Computed values

According to MACE-MPA-0 (machine-learned potential), SrKBr₃ (space group R3̄) has a ΔEf of -2.14 eV per atom.

According to DFT-r2SCAN, V2CoNi5 (space group I4/mmm) (remark: doubtful) has a mean atomic volume of 11.0 Å^3/atom.

At the AM05 level, SnPtCa (space group P6̄2m) (remark: doubtful: it includes the strain energy of another functional's geometry) shows a ΔEf of -0.87 eV per atom.

According to DFT-r2SCAN, a neutral copper vacancy defect in CuScY (space group P4/nmm) (24-atom supercell, elemental reference states) has an E_form of 1.25 eV.

At the SevenNet-0 (machine-learned potential) level, ordered K₂.₅Rb₁.₅ThSe₄ (space group P1) shows a ΔEf of -1.44 eV per atom.

At the r2SCAN+D3(BJ) level, a neutral Al vacancy in Y2Sc3AlN6 (space group C2) (48-atom cell, from the pure elements) shows an E_form of 7.29 eV.

According to PET-MAD-S 1.6 (machine-learned potential), ordered Cd₀.₂₅Hg₀.₂₅Zn₀.₅Se (space group Pm) has a ΔEf of -0.68 eV per atom.

According to PBEsol+DMFT, Nb substituting for Al in A15 Mo3Al (space group Pm-3n) (25% Nb) has a largest long-lived d-shell local moment in the paramagnetic state of 0.000 μ_B and a largest instantaneous d-electron local moment of 1.758 μ_B.

At the DFT-HSE06 level, the (010) surface of Pd2In (space group Pnma) (6.3 Å film) (remark: doubtful: it includes the strain energy of another functional's geometry) shows a specific surface energy of 1.26 J/m2.

According to DFT (LDA), a neutral tellurium-on-platinum antisite defect (site 4 of 4) in ordered PtSe₁.₅Te₀.₅ (space group P3m1) (36-atom supercell, elemental reference states) (remark: doubtful: it includes the strain energy of another functional's geometry) has an E_form of 0.98 eV.

At the DD-r2SCANH level, beta-GaSe shows a calculated widest band gap in the vicinity of the Fermi level of 2.115 eV and a calculated occupied-unoccupied gap of 2.115 eV. In the lab, GaSe (P63/mmc) shows a band gap of 2.01 eV (295 K, photoluminescence peak).

According to WC, a (010) slab of WCaBa₂O₆ (space group C2/m) (11.8 Å slab) has an electron affinity χ of 2.07 eV.

At the BEEF-vdW level, Ag₃Mg (space group P6₃/mmc) shows a near-Fermi-level density of states (DOS, window half-width ≈ 0.2 eV) of 0.266 states/eV per atom.

At the r2SCAN+D3(BJ) level, an ultrathin sheet of ordered In₀.₅Ga₀.₅S₀.₅Te₀.₅ (space group R3m) (number of layers: 1) (remark: doubtful) shows a valence band maximum below the vacuum level of 6.29 eV.

According to DFT-HSE06, a neutral tin vacancy defect (site 1 of 3) in BiSn₅Mg₆ (space group C2/m) (24-atom host supercell) has a near-Fermi-level density of states (DOS, window half-width ≈ 0.4 eV) of 0.361 states/eV per atom.

At the DFT-HSE06 level, W₃TiO₈ (space group P2) shows a calculated band gap Eg of 0.00 eV.

According to DFT-r2SCAN, MoCr₅ZrP₄ (space group Amm2) (remark: doubtful: it relaxed to a cell whose proportions differ from the given one's by over 8%) has a near-Fermi-level density of states (DOS, window half-width ≈ 0.4 eV) of 0.594 states/eV per atom, a spin polarisation of the electronic states near the Fermi level of -2.41 %, a largest on-site spin moment of 2.392 μ_B and an energy of mixing ΔE_mix (reference states: ZrCr₆P₄ and ZrMo₆P₄, both in space group P6̄m2) of -102.8 meV per atom.

According to DFT-r2SCAN, a neutral Hf vacancy in HfPtCuIn (space group F-43m) (32-atom cell) has an average outward relaxation of the first-neighbor shell around the defect of -0.563 Å and a maximum host-atom displacement of 1.196 Å.

According to DFT-r2SCAN, a (100) slab of ordered Sc₀.₂In₀.₆Ga₀.₂N (space group Imm2) (3.4 Å slab) (remark: doubtful: the cells may differ in a second way, such as a distortion that only some of them made, so their differences needn't come from the stated change) has a valence band maximum below the vacuum level of 4.92 eV.

At the rMS-RPBEl level, a strontium-for-niobium substitution (site 1 of 3) in Nb₅Si₃ (space group Fmmm) (1/20 substitution) (remark: doubtful: it includes the strain energy of another functional's geometry) shows a substitution energy of 5.57 eV.

According to HSE12s+SOC, a (110)-oriented film of Zn₂AuLa₃ (thickness ≈ 8 Å, Ag substituted for the outermost Au) has a work function of 3.12 eV.

According to r2SCAN+SOC, the (001) surface of Sc2TiNbGe2 (space group P-4m2) (14.6 Å film) has a near-Fermi-level density of states (DOS, window half-width ≈ 0.2 eV) of 0.582 states/eV per atom.

At the DFT-HSE06 level, a (0001) slab of Sn₃Ni₂ (space group P6₃/mmc) (18.5 Å slab) shows a work function of 3.88 eV.

According to MS-B86bl, a (100) slab of ordered CdS₀.₆Te₀.₄ (space group Imm2) (8.6 Å slab) has a calculated band gap Eg of 1.87 eV. As measured, CdS0.6Te0.4 (alloy) has an optical gap of 1.54 eV (film, direct allowed transition, Tauc plot).